First-principles data

r2SCAN meta-GGA run on Al3Co (11-20) (R-3m), t_film = 8.4 Å (remark: doubtful: it includes the strain energy of another functional's geometry) finished: specific surface energy = 1.5 J m⁻²
DFT (PBEsol) run on AlScYN3 (P3m1), Al_Y^{0}, relative to the pure elements, supercell of 24 atoms (remark: doubtful: it includes the strain energy of another functional's geometry) finished: formation energy E_f = 1.8 eV
DFT (PBEsol) run on ZnCdAl4O8 (F-43m) finished: electron band mass = 0.32 m_0
DFT (PBE) run on FeSi-type AlPt, Zn_Al, 1 of 16 replaced finished: ΔE_sub = 1.2 eV
r2SCAN meta-GGA run on CoTiSi4 (010) (Amm2), t_film = 5.2 Å (remark: doubtful: the cell's symmetry or starting geometry may have kept it from a lower structure) finished: film thickness (nucleus to nucleus) = 3.719 Å
DFT (PBE) run on GaP finished: cell volume per atom = 21 Å3/atom; vs measured: volume 20.24 Å³/atom (diffraction)
HSEsol run on SOD-MgO (001), t_film = 9.4 Å finished: valence band maximum below the vacuum level = 5.2 eV; vs measured: MgO (Fm-3m): ionisation energy 9.1 eV (UPS)
MACE-MPA-0 (machine-learned potential) run on AlGa3N3P (P3m1), C_N (next to 1 Al and 3 Ga), 1 of 12 replaced finished: ΔE_sub = 2.5 eV